DFT results

When the cesium tin iodide Cs₃Sn₂I₇ (space group I4/mmm) is calculated with G0W0 with spin-orbit coupling, the calculated band gap is 1.26 eV.
When the nickel ruthenium silicide Ni₃RuSi₄ (space group Pm) is calculated with DFT (r2SCAN), the calculated band gap is 0.00 eV.
As measured, BiS2 (C2/m) has a band gap of 1.1 eV (monoclinic high-pressure phase, powder, UV-Vis-NIR spectroscopy). When the bismuth sulfide BiS₂ (space group C2/m) is calculated with hybrid DFT (HSE06), the calculated band gap is 1.65 eV.
We ran DD-RSH-CAM with spin-orbit coupling on the barium calcium oxide BaCaO₂ (space group Pnma) and found that its calculated band gap is 5.66 eV.
We ran DFT (r2SCAN) on SrAuGa intermetallic (space group Pnma) and found that its calculated band gap is 0.00 eV.
Experiment gives Ga0.75In0.25Sb (alloy, F-43m) a band gap of 0.5 eV (polycrystal, 300 K, electrical and optical). When InGa3Sb4 (space group P-43m) is calculated with hybrid DFT (HSE06), the calculated band gap is 0.53 eV.
When Nd₃CaO₄Se₂Br (space group Amm2) is calculated with DD-r2SCANH (remark: 4f levels left out), the calculated band gap is 3.01 eV.
We ran r2SCANh on the calcium aluminum oxide Ca₃Al₂O₆ (space group I4/mmm) and found that its calculated band gap is 4.08 eV.
When the bismuth scandium telluride BiScTe₃ (space group R3m) is calculated with HSE06+D3, the calculated band gap is 0.74 eV.
When the zirconium sulfide Zr₅S₇ (space group P1̄) is calculated with DFT (r2SCAN), the calculated band gap is 0.00 eV.
We ran DFT (r2SCAN) on Ta₅W₁₁ intermetallic (space group Pm) and found that its calculated band gap is 0.00 eV.
When AgCuZnSnTe4 (space group I-4) is calculated with hybrid DFT (HSE06), the calculated band gap is 0.43 eV.